First-principles data

the Bethe-Salpeter equation (on r2SCAN's bands) predicts that NaTiO(PO4) in Cc (gap: HSE06) has a S1 exciton binding energy (BSE) of 1.650 eV, an energy offset ΔE of the lowest optically bright exciton from the lowest singlet state of 365 meV, an energy difference ΔE between the first non-dark singlet state and the lowest singlet state of 0.000 meV, a total oscillator strength density of the lowest-lying bright exciton of 0.34 per nm³, a lowest bright exciton oscillator strength for optimally polarised light of 1.0 per nm³ and an exciton singlet–triplet splitting of 181.0 meV. r2SCAN+rVV10 gives thallium monofluoride (TlF) in No. 63 a static dielectric constant of 22.3. DFT (r2SCAN) gives ZnNb4Zr3 in No. 123 a magnetic moment of 0.00 μB/atom. DFT (r2SCAN) gives LiPt2Ag2 in R-3m a phonon-limited resistivity along the most conductive direction at room temperature of 3.26 μΩ cm, a maximum-to-minimum directional resistivity ratio of 5.11, an electrical resistivity due to phonon scattering at 77 K, calculated with Ziman's formula and the r2SCAN functional of 0.81 μΩ cm, a temperature coefficient of resistivity (TCR) due to electron-phonon scattering at room temperature, calculated with r2SCAN of 0.354 % per K, a τ_Drude (300 K, r2SCAN) of 23.3 fs and a r2SCAN plasma frequency of 6.87 eV. DFT (r2SCAN) predicts that MoB3 in R-3m has a V/N of 8.4 Å3/atom. Boltzmann equation in PET-MAD, on a structure that the potential relaxed and DFT didn't gives potassium orthotungstate (K2WO4) in No. 227 (temperature: 300) a coherence fraction κC/κL at room temperature (MLIP, BTE) of 18 %, a Γ_4ph/Γ_total of heat-carrying modes (300 K, BTE, ML potential) of 14 % and a phonon mean-free-path at a normalised accumulated thermal conductivity of 0.5 at room temperature (Peierls–Boltzmann equation, ML interatomic potential) of 9.8 nm. r2SCAN+rVV10 predicts that MnSbO4 in No. 109 has an abs(P(EF)) of 100 % and an energy gain of the FM state over the most stable alternative spin configuration of 24.5 meV per magnetic atom. DFT (r2SCAN) predicts that Al19Y20B18 in No. 150 has a computed energy band gap of 0.00 eV. r2SCAN+rVV10 predicts that GaAsBr in No. 164 has a ΔHf of -0.56 eV per atom. DFT (r2SCAN) predicts that AuPtTh in No. 187 has a V/N of 22.3 Å3/atom. PBEsol with the coupling to phonons predicts that CdSr2 in No. 139 has an electronic heat capacity coefficient γel of 6.32 mJ/(mol K²). DFT (r2SCAN) gives ScZrCu2 in P4/mmm (no spin) a V/N of 17.1 Å3/atom. DFT (r2SCAN) predicts that GaBiO3 in No. 99 has a magnetic moment of 0.00 μB/atom. DFT (r2SCAN) gives CaSmNiO4 in I4mm a ΔHf of -2.67 eV per atom. r2SCAN+rVV10 gives KAu(SO4)2 in C2/c a magnetic moment of 0.00 μB/atom. DFT (r2SCAN) gives Bi3LaO4S2 in No. 38 a magnetic moment of 0.00 μB/atom. DFT (r2SCAN) gives TiFeS in No. 216 an electronic dielectric constant of 18.97, a lowest optical phonon frequency of 301 cm^-1, a wavenumber of the highest vibrational mode at the Brillouin zone center with TO–LO splitting of 415 cm^-1, a highest principal index of refraction of 4.36 and a ⟨Z*⟩(Fe) of -6.36 e. DFT (r2SCAN) gives AuYO2 in No. 166 an effective mass of electrons of 0.44 m0. r2SCAN+D4 gives silver(I) cyanate (AgOCN) in No. 11 a V/N of 14.2 Å3/atom. Experimentally, AgOCN (P21/m) has a volume of 14.89 Å³/atom (diffraction). DFT (r2SCAN) predicts that zirconium monosulfide (ZrS) in No. 194 has a V/N of 17.7 Å3/atom. Experimentally, ZrS (P4/nmm) has a volume of 19.88 Å³/atom (diffraction). DFT (r2SCAN) gives Ir7Os2C in No. 187 a D_calc of 21.62 g cm⁻³, an energy above the lowest-energy combination of other phases of 170 meV/atom, a cohesive energy (E_coh) of 7.21 eV per atom and a DOS at EF of 0.79 per eV per atom. DFT (r2SCAN) predicts that Zn3Mg2Si4As9 in No. 5 has a D_calc of 4.25 g cm⁻³, an energy above the lowest-energy combination of other phases of 53 meV/atom, a cohesive energy (E_coh) of 3.21 eV per atom and a DOS at EF of 0.23 per eV per atom. hybrid DFT (HSE06) gives rhombohedral neodymium aluminum oxide (remark: 4f levels left out) a computed energy band gap of 5.73 eV. r2SCAN+rVV10 gives PdFeAs4 in No. 43 a computed Eg^dir of 0.49 eV. r2SCAN+rVV10 with independent particles and HSE06's gap, where absorption reaches 1 per μm gives Ra2ZrSe4 in I4/mmm (gap: HSE06, wavelength: 589, thickness: 500) (remark: by direct transitions alone, 0.16 eV above the indirect gap) a photon energy at which the absorption coefficient reaches 1 μm⁻¹ of 1.21 eV. r2SCAN+rVV10 gives terbium monobismuthide (TbBi) in No. 225 a D_calc of 9.79 g cm⁻³, an energy above the lowest-energy combination of other phases of -267 meV/atom and a DOS at EF of 0.12 per eV per atom. DFT (r2SCAN) gives BaLi2Si in No. 59 a ΔHf of -0.34 eV per atom. DFT (r2SCAN) predicts that Be2KP2 in No. 139 has a V/N of 17.5 Å3/atom. G0W0 with spin-orbit coupling predicts that strontium hydride iodide (SrHI) in No. 129 has a computed energy band gap of 5.09 eV. hybrid DFT (HSE06) gives GeBrF in Pnma a computed Eg^dir of 3.12 eV. r2SCAN+rVV10 predicts that RbIF2 in No. 12 has a D_calc of 4.16 g cm⁻³, an energy above the lowest-energy combination of other phases of 26 meV/atom and a cohesive energy (E_coh) of 3.04 eV per atom. DFT (r2SCAN) gives InCdLiO3 in No. 44 (remark: without LO-TO splitting) a maximum zone-center phonon frequency (no LO-TO splitting) of 517 cm^-1.